{"formula": "Ba₁₀N₅ClBr₄", "sg": "R-3m", "xc": "PET-OMat-S (machine-learned potential)", "formation enthalpy [eV/atom]": -1.3}
{"formula": "Na2Cd2CTe", "sg": "Pmm2", "xc": "PET-OMat-S (machine-learned potential)", "formation enthalpy [eV/atom]": 0.2}
{"formula": "wurtzite InN", "sg": "P63mc", "measured": "formation enthalpy -4.2 kcal/mol, or -0.0911 eV/atom (298 K)", "xc": "PET-MAD-S 1.6 (machine-learned potential)", "formation enthalpy [eV/atom]": -0.1}
{"formula": "Sn₂ZnO₅", "sg": "Cmcm", "xc": "SevenNet-l3i5 (machine-learned potential)", "formation enthalpy [eV/atom]": -1.5}
{"formula": "lanthanum tantalate", "sg": "Cmc2₁", "xc": "MACE-MPA-0+D3(BJ) (machine-learned potential)", "formation enthalpy [eV/atom]": -3.5}
{"formula": "Ge3C", "sg": "P21/m", "xc": "MS2", "remark": "doubtful: it includes the strain energy of another functional's geometry", "formation enthalpy [eV/atom]": 0.8}
{"formula": "VGeO₄", "sg": "Cmmm", "xc": "PBE", "formation enthalpy [eV/atom]": -1.9}
{"formula": "ordered CdSe₀.₂₅Te₀.₇₅", "sg": "R-3m", "xc": "LDA", "formation enthalpy [eV/atom]": -0.3}
{"formula": "ordered PtGe₀.₅Si₀.₅", "sg": "Pmc2₁", "xc": "r2SCAN", "remark": "doubtful: it includes the strain energy of another functional's geometry", "formation enthalpy [eV/atom]": -0.6}
{"formula": "KZnAs", "sg": "P63mc", "xc": "PBE", "remark": "doubtful: it includes the strain energy of another functional's geometry", "formation enthalpy [eV/atom]": -0.4}
{"formula": "dyscrasite (Ag₃Sb)", "sg": "Pmm2", "measured": "formation enthalpy 1.13 kJ/mol (powder, EMF of galvanic cells against temperature)", "xc": "PBE+D3(BJ)", "remark": "doubtful: it includes the strain energy of another functional's geometry", "formation enthalpy [eV/atom]": 0.1}
{"formula": "A15 PtTi₃", "xc": "PBEsol", "remark": "doubtful: it includes the strain energy of another functional's geometry", "formation enthalpy [eV/atom]": -0.7}
{"formula": "NiCoGeSi", "sg": "Pm", "xc": "PBEsol", "formation enthalpy [eV/atom]": -0.5}
{"formula": "Pd₃As", "sg": "I-4", "xc": "PBEsol", "remark": "doubtful: it includes the strain energy of another functional's geometry", "formation enthalpy [eV/atom]": -0.3}
{"formula": "ordered ZnS₀.₅Se₀.₅", "sg": "P6₃mc", "xc": "PBEsol", "formation enthalpy [eV/atom]": -0.7}
{"formula": "Ga₄TiCa", "sg": "P6/mmm", "xc": "PET-OMat-S (machine-learned potential)", "formation enthalpy [eV/atom]": -0.3}
{"formula": "Zn₂CdMg₃O₆", "sg": "P3m1", "xc": "r2SCAN", "formation enthalpy [eV/atom]": -2.1}
{"formula": "Pb2SbNbO6", "sg": "Pmm2", "xc": "vdW-DF-cx", "remark": "doubtful: it includes the strain energy of another functional's geometry", "formation enthalpy [eV/atom]": -1.7}
{"formula": "GaInSbAs", "sg": "R3m", "xc": "PBE+D3(BJ)", "formation enthalpy [eV/atom]": -0.1}
{"formula": "SnCSi₂Te₈", "sg": "P3m1", "xc": "PBE+D3(BJ)", "formation enthalpy [eV/atom]": 0.7}
{"formula": "YMoSi", "sg": "P4/nmm", "xc": "PBE", "remark": "doubtful: it includes the strain energy of another functional's geometry", "formation enthalpy [eV/atom]": -0.5}
{"formula": "PdCoGeSi", "sg": "Pmn2₁", "xc": "PBEsol", "formation enthalpy [eV/atom]": -0.5}
{"formula": "Ga₅InAs₃Sb₃", "sg": "P3m1", "xc": "PBE", "remark": "doubtful: it includes the strain energy of another functional's geometry", "formation enthalpy [eV/atom]": -0.2}
{"formula": "Co5Ag2Cu", "sg": "P3m1", "xc": "PBEsol", "formation enthalpy [eV/atom]": 0.3}